Experimentally, CuGaS2 (I-42d) has a band gap of 2.4 eV (chalcopyrite) and a density of 4.45 g/cm³ (single crystal). At the HSEsol level, chalcopyrite copper gallium disulfide (I-42d, tetragonal) shows a calculated E_g^dir of 2.20 eV, a mass per unit volume of 4.48 g/cm³ and an energy above the convex hull of competing phases of -115 meV atom⁻¹.